Computed values

GFN1-xTB (tight binding) predicts that WHfMo2S8 (No. 187) (remark: doubtful: it relaxed to a cell whose proportions differ from the given one's by over 8%) has an elastic constant C33 of 79.56 GPa, an elastic constant C44 of 7.94 GPa and a Poisson's ratio (Hill) of 0.311.
DFT-LDA gives ordered PbSe0.5Te0.5 (No. 166) an elastic constant C33 of 75.29 GPa, an elastic constant C44 of 50.06 GPa, a Poisson's ratio (Hill) of 0.263, a longitudinal sound speed in the polycrystalline material of 3.327 km s⁻¹, a transverse sound velocity vt of the polycrystalline aggregate of 1.887 km s⁻¹ and a θD from elastic constants of 200.3 K.
r2SCAN+D4 predicts that trigonal Te (No. 152) has an elastic constant C33 of 68.87 GPa, an elastic constant C44 of 30.49 GPa, a Poisson's ratio (Hill) of 0.218, a longitudinal sound speed in the polycrystalline material of 2.598 km s⁻¹, a transverse sound velocity vt of the polycrystalline aggregate of 1.560 km s⁻¹ and a θD from elastic constants of 157.6 K. In experiments on it, the C33 is 71.7 GPa (single crystal), the C44 is 31.8 GPa (single crystal), the Poisson's ratio is 0.33 (hexagonal), the longitudinal speed of sound is 2.61 km/s (hexagonal, 293 K), the transverse speed of sound is 1.41 km/s (polycrystal, 98% dense, ultrasonic pulse-echo) and the Debye temperature is 152 K (compiled low-temperature limit).
revPBE+U gives NaLaSn2O6 (No. 123) (at 12 GPa) an elastic constant C33 of 343.3 GPa and an elastic constant C44 of 60.57 GPa.
DFT-LDA predicts that rhombohedral KNbO3 (R3m) has an elastic constant C33 of 285.4 GPa, an elastic constant C44 of 47.51 GPa, a Poisson's ratio (Hill) of 0.340, a longitudinal sound speed in the polycrystalline material of 7.243 km s⁻¹, a transverse sound velocity vt of the polycrystalline aggregate of 3.569 km s⁻¹ and a θD from elastic constants of 515.0 K.
PBE+D3(BJ) predicts that In4TeSe2S (P3m1) has an elastic constant C33 of 34.60 GPa, an elastic constant C44 of 10.30 GPa and a Poisson's ratio (Hill) of 0.269.
rSCAN gives MgBe2As2 (No. 164) an elastic constant C33 of 165.9 GPa, an elastic constant C44 of 33.79 GPa, a Poisson's ratio (Hill) of 0.238, a longitudinal sound speed in the polycrystalline material of 6.135 km s⁻¹, a transverse sound velocity vt of the polycrystalline aggregate of 3.598 km s⁻¹ and a θD from elastic constants of 473.0 K.
GGA-PBEsol gives ordered Mg0.5Cd0.5O (No. 123) an elastic constant C33 of 241.1 GPa, an elastic constant C44 of 72.56 GPa, a Poisson's ratio (Hill) of 0.298, a longitudinal sound speed in the polycrystalline material of 6.365 km s⁻¹, a transverse sound velocity vt of the polycrystalline aggregate of 3.417 km s⁻¹ and a θD from elastic constants of 502.0 K.